DFT results

Formula  Symmetry  Case  Functional  Remark  Result  experiment
Fe$_{2}$PtPdNi$_{4}$  Pmmm  -  PET-OMat-S (machine-learned potential)  -  lowest optical phonon at the zone centre (negative if imaginary) 109.0 cm⁻¹  -
Ta$_{2}$O$_{5}$  Pmmn  -  PET-OMat-S (machine-learned potential)  without LO-TO splitting  highest zone-center phonon 976 cm⁻¹  -
Hf2GeO6  P-3m1  -  PBEsol  -  hole mass (harmonic mean over directions) 0.951 m_e  -
Na4Ag4Se2TeS  I4mm  -0.8% uniaxial strain along [100]  MACE-MPA-0 (machine-learned potential)  -  energy relative to the unstrained cell 0.141 meV/atom; uniaxial stress, positive in tension -0.251 GPa  -
Pb$_{4}$Sn$_{3}$Te$_{7}$  C2/m  -  MACE-MPA-0 (machine-learned potential)  without LO-TO splitting  highest zone-center phonon 125 cm⁻¹  -
ordered Zr$_{0.25}$Ti$_{0.75}$N  P4/mmm  -  PBE  -  density of states within about 0.4 eV of the Fermi level 0.430 states/eV per atom  -
Pt3Fe  C2/m  -  PBEsol  -  volume 14.3 Å³ per atom  Pt3Fe (Pm-3m): volume 14.42 Å³/atom (diffraction)
MgW  Cmmm  -2% biaxial strain in the (010) plane  PET-OMat-S (machine-learned potential)  without LO-TO splitting  highest zone-center phonon 319 cm⁻¹  -
Cd$_{3}$GaC  Pm-3m  -  PBEsol  -  density of states within about 0.2 eV of the Fermi level 0.375 states/eV per atom  -
Ru$_{3}$Co$_{2}$Ni  P4/mmm  on the lattice of Fe3Co2Ni  r2SCAN  -  magnetic moment 0.82 μB per atom  -
beta1-Cu$_{3}$Al  Fm-3m  -  PBE  -  elastic constant C44 100.8 GPa  -
TiNbCo$_{4}$  F-43m  -  rSCAN  -  density of states within about 0.2 eV of the Fermi level 1.395 states/eV per atom  -
Cs2HgGeCl6  Amm2  -0.75% uniaxial strain along [001]  PBEsol  -  volume 29.2 Å³ per atom  -
ordered Mg$_{0.5}$Zn$_{0.5}$Te  P3m1  +1.6% biaxial strain in the (0001) plane, other dimensions held  PBEsol  -  lowest optical phonon at the zone centre (negative if imaginary) 35.46 cm⁻¹  -
In$_{2}$Ga$_{2}$AlP$_{5}$  R3m  at 1 GPa  SCAN  -  hole mass (harmonic mean over directions) 0.252 m_e  -
PbZnS$_{2}$  Cm  -1.5% biaxial strain in the (010) plane  PBEsol  -  calculated band gap 0.97 eV  -
In$_{3}$Ga$_{2}$AlP$_{6}$  Cm  +2.25% biaxial strain in the (001) plane  PET-OMAD-S (machine-learned potential)  -  energy relative to the unstrained cell 7.132 meV/atom; mean in-plane stress, positive in tension 2.211 GPa  -
Mg2CdZnSe4  Pm  -2% uniaxial strain along [100]  PET-MAD-S 1.6 (machine-learned potential)  -  lowest optical phonon at the zone centre (negative if imaginary) 45.00 cm⁻¹  -
NaNbO$_{3}$  Amm2  -3% uniaxial strain along [010]  HSE06@PBE  -  calculated smallest direct gap 4.747 eV  unstrained NaNbO3 (Pbcm): smallest direct gap 4.45 eV (295 K, spectroscopic ellipsometry)
PbCdSeTe  R3m  on the lattice of HgCdSeTe  PBEsol  -  density of states within about 0.2 eV of the Fermi level 0.102 states/eV per atom  -
AlBN$_{2}$  P3m1  -4.5% biaxial strain in the (0001) plane  PBEsol  -  calculated smallest direct gap 4.649 eV  -
Sr$_{2}$ZrPbO$_{6}$  Pmm2  -  SevenNet-0+D3(BJ) (machine-learned potential)  -  volume 15.1 Å³ per atom  -
Ta$_{3}$GeSn$_{2}$  P3m1  -  PBE  -  formation energy 0.41 eV per atom  -
Chevrel-phase BaMo$_{6}$S$_{8}$  -  -  PBEsol  -  volume 18.9 Å³ per atom  volume 19.54 Å³/atom (177 K, diffraction)